Simulation summary

HSE06 run on monoclinic Zn12ScZrTi4O7N11 [No. 6] finished: formation energy from the elements = -1.2 eV atom⁻¹
r2SCAN run on monoclinic Ca9Si4O16(O2) [No. 14], (001) slab finished: ionization energy = 5.0 eV
r²SCAN+rVV10 run on kyanite (Al2SiO5) [No. 2], (001) slab (remark: about 0.7 eV less on a face of like energy) finished: χ (semilocal DFT) = 1.50 eV, semilocal IP = 8.14 eV
r2SCAN run on tetragonal TaPt [No. 129], (110) slab finished: specific surface energy = 2.1 J/m²
r2SCAN run on RuIr4 [I4/m] finished: compression modulus = 372 GPa
r2SCAN run on orthorhombic La11AgAl6B60 [No. 25] finished: compression modulus = 150 GPa
r2SCAN run on triclinic Pd15CuBeBi7 [No. 1] finished: mass per unit volume = 12.09 g/cm³, energy relative to competing phases = 74 meV atom⁻¹, cohesion energy = 3.77 eV atom⁻¹, total density of states (TDOS) at E_F = 0.37 per eV per atom
r²SCAN+rVV10 run on monoclinic arsenic anhydride [No. 15], (110) slab finished: specific surface energy = 0.9 J/m²
r2SCAN run on HfRh [Cmcm] finished: total magnetic moment per atom = 0.0 μB/atom
r2SCAN run on monoclinic Rh3In2Al [No. 10] finished: total magnetic moment per atom = 0.0 μB/atom
r²SCAN+rVV10 run on α-stannous sulfide [No. 62] finished: atomic volume = 25 Å^3/atom; vs measured: volume 24.31 Å³/atom (diffraction)
r²SCAN+rVV10, without spin-orbit coupling, averaged at 300 K, over all directions run on tetragonal Na2SrTeI2 [No. 139] finished: average effective mass of holes = 0.68 m0
r²SCAN+rVV10 run on Mg4ZnS5 [I4/m] finished: calculated band gap = 2.4 eV
r2SCAN run on tetragonal La2Y8HgN10 [No. 139] finished: mass per unit volume = 6.44 g/cm³, energy relative to competing phases = 36 meV atom⁻¹, cohesion energy = 5.99 eV atom⁻¹, total density of states (TDOS) at E_F = 0.13 per eV per atom
HSE06 run on monoclinic Hf2TaO5N [No. 14] finished: formation energy from the elements = -3.1 eV atom⁻¹
r²SCANh run on tetragonal Ga19SbAs20 [No. 82] finished: total magnetic moment per atom = 0.0 μB/atom
an optimally tuned hybrid with spin-orbit coupling run on brownmillerite barium indium oxide finished: calculated band gap = 2.8 eV; vs measured: optical gap 2.94 eV (at an unstated temperature, by diffuse reflectance spectroscopy, on a polycrystal)
r²SCAN+rVV10 run on hexagonal W5N6 [No. 193], (21-30) slab finished: specific surface energy = 3.4 J/m²
r²SCANh run on CeAl2N3 [Cmc21] finished: calculated E_g^dir = 1.54 eV, calculated band gap including spin-orbit coupling = 1.48 eV, mass per unit volume = 5.05 g/cm³, energy relative to competing phases = 64 meV atom⁻¹
r2SCAN run on monoclinic Fe3Pd5Al [No. 5] finished: mass per unit volume = 9.56 g/cm³, energy relative to competing phases = 99 meV atom⁻¹, cohesion energy = 4.49 eV atom⁻¹, total density of states (TDOS) at E_F = 0.50 per eV per atom
r²SCAN+rVV10 run on hexagonal aluminium diboride [No. 191] finished: compression modulus = 195 GPa; vs measured: bulk modulus 170 GPa
r2SCAN run on monoclinic Zn15Sn(CN2)16 [No. 5], (10-1) slab finished: specific surface energy = 1.4 J/m²
r²SCAN+rVV10 run on tetragonal bismuth oxyselenide [No. 139] finished: formation energy from the elements = -1.1 eV atom⁻¹; vs measured: formation enthalpy -437.7 kJ/mol, or -0.9072 eV/atom (298 K, temperature dependence of measured decomposition pressure)
r2SCAN run on Hf [Amm2] finished: mass per unit volume = 12.88 g/cm³, cohesion energy = 6.15 eV atom⁻¹, total density of states (TDOS) at E_F = 0.891 per eV per atom; vs measured: Hf (P63/mmc): cohesive energy 145 kcal/mol (298 K); Hf (α, hexagonal, P63/mmc): density 13.31 g/cm³ (293 K)
r2SCAN run on rhombohedral CsScTe2 [No. 166], (10-17) slab finished: specific surface energy = 0.3 J/m²
LDA run on orthorhombic BaLuYSn2Se [No. 59], (001) slab finished: specific surface energy = 0.4 J/m²
r²SCAN+rVV10 run on ilmenite-type NiMnO3 [No. 148], (0001) slab finished: semilocal IP = 5.42 eV, χ (semilocal DFT) = 3.67 eV
r2SCAN run on Rb5Ba3WSb3O16 [P1] finished: atomic volume = 20 Å^3/atom
r2SCAN run on Mg2Ir2Zn [I4/mmm] finished: compression modulus = 102 GPa
HSE06 run on monoclinic HgCdAl4Te8 [No. 5] finished: calculated band gap = 2.1 eV
LDA run on monoclinic Li8Hf7N12 [No. 12], (001) slab finished: ionization energy = 2.5 eV
r²SCAN+rVV10 run on Li2InBS3 [Pnma] finished: formation energy from the elements = -0.9 eV atom⁻¹